Calculated properties

At the revTPSS level, rock-salt uranium(II) oxide shows a calculated band gap E_g of 0.0 eV.

At the hybrid DFT (HSE06) level, KEuGeS4 [P21] (r2SCAN+rVV10 optimized structure) shows a calculated band gap E_g of 0.8 eV. Measurements on it find a band gap of 1.71 eV (monoclinic).

According to QSGW, tetragonal bismuth(III) oxybromide [P4/nmm] (r2SCAN+rVV10 optimized structure) has a calculated band gap E_g of 4.0 eV. In experiments on it, the band gap is 2.8 eV.

At the HSE06+D3 level, BiTeI [P3m1] shows a calculated band gap E_g of 1.6 eV. When BiTeI (P3m1) is measured, the optical gap is 0.45 eV (295 K, indirect edge, includes participating phonon energy, absorption edge).

At the r²SCAN+rVV10 level, ZnSnSb2 [I-42d] shows a calculated band gap E_g of 0.2 eV. As measured, it has a band gap of 0.4 eV (chalcopyrite, 298 K).

At the DFT (PBE) level, K2CrO4 (dipotassium chromate) [Pnma] shows a calculated band gap E_g of 3.0 eV.

At the G0W0@r²SCAN level, Sr2Si5N8 [Pmn21] (using the r²SCAN-relaxed structure) shows a calculated band gap E_g of 5.1 eV. Experimentally, it has an optical gap of 4.68 eV (at an unstated temperature, by diffuse reflection, on a powder).

At the mTASK level, CdI2-type germanium(II) iodide [P-3m1] (r2SCAN+rVV10 optimized structure) shows a calculated band gap E_g of 2.9 eV. In the lab, it shows a band gap of 2.59 eV (optical measurement).

According to QSGW with the vertex, cristobalite-like boron orthophosphate (using the r²SCAN-relaxed structure) has a calculated band gap E_g of 11.8 eV.

At the vdW-DF3-opt2 level, TbInO3 (terbium indate) [P63cm] (remark: 4f levels left out) shows a calculated band gap E_g of 2.0 eV.

At the vdW-DF2 level, zinc-blende copper monofluoride shows a calculated band gap E_g of 0.0 eV.

At the QSGW with the vertex level, CaMg2Bi2 [P-3m1] (r2SCAN+rVV10 optimized structure) shows a calculated band gap E_g of 1.4 eV.